Q: What does HSE06 give for Pb2SnSTe2 in P-3m1?
A: The calculated E_g (direct) is 0.706 eV.

Q: What does rSCAN give for Sr2ScNbO6 in C2/m?
A: The calculated E_g (direct) is 3.543 eV.

Task: estimate the HSE06 result for rhombohedral bismuth ferrite ((0001)-plane biaxial strain: -2%).
Answer: calculated E_g (direct) 3.650 eV, maximum atom-resolved spin moment 4.049 μ_B, elastic strain energy 10.28 meV per atom and average in-plane stress (tensile positive) -6.713 GPa
Measurements on unstrained BiFeO3 (rhombohedrally distorted perovskite, R3c) find an ordered moment of 4.11 μB (single crystal, for Fe).

Q: What does DD-PBE0 give for GeTiO4 in Cmmm (constrained to the GeSiO4 lattice)?
A: The calculated E_g (direct) is 3.273 eV.

Task: estimate the HSE06+D3 result for LaHCl2 in R3m.
Answer: calculated E_g (direct) 5.768 eV

Task: estimate the HSE03 result for Ba3P2O2Se6 in P-3m1.
Answer: calculated E_g (direct) 1.758 eV

Q: What does HSE06 give for zinc sulfide in P3m1 ((11-20)-plane biaxial strain: -2%)?
A: The calculated E_g (direct) is 3.440 eV.
In experiments on unstrained ZnS (zinc blende, F-43m), the band gap is 3.7 eV.

Task: estimate the PBEsol result for MgCdSSe in P3m1 (+3% biaxial strain in the (0001) plane).
Answer: calculated E_g (direct) 1.307 eV

Q: What does r2SCANh give for Cs4KCuO2S in P4/mmm?
A: The calculated E_g (direct) is 1.936 eV.

Task: estimate the DSH result for CsRbLi3Br5 in Cm.
Answer: calculated E_g (direct) 7.295 eV

Q: What does DD-RSH-CAM give for TaRuSb in F-43m (+2.4% uniaxial strain along [001])?
A: The calculated E_g (direct) is 2.193 eV.

Task: estimate the TM result for NaBC in P6_3/mmc.
Answer: calculated E_g (direct) 0.879 eV